## intermetallic GdAl in Cmcm, No. 63
r2SCAN results
max. atomic-sphere spin moment ms: 7.31 μB
total energy of the lowest non-AM ordering minus that of the lowest AM ordering: -43 meV per magnetic atom

## MnBa2TeO6 in Fm-3m, No. 225
r²SCAN+U results
max. atomic-sphere spin moment ms: 4.22 μB
lab value: ordered moment = 4.34 μB (for Mn, 2.1 K, neutron powder diffraction)

## scandium manganese boride (ScMn2B2) in I4/mmm, No. 139
r2SCAN results
max. atomic-sphere spin moment ms: 2.44 μB

## magnesium vanadium chloride (Mg5VCl12) in C2/m, No. 12
r²SCAN+U+rVV10 results
max. atomic-sphere spin moment ms: 2.50 μB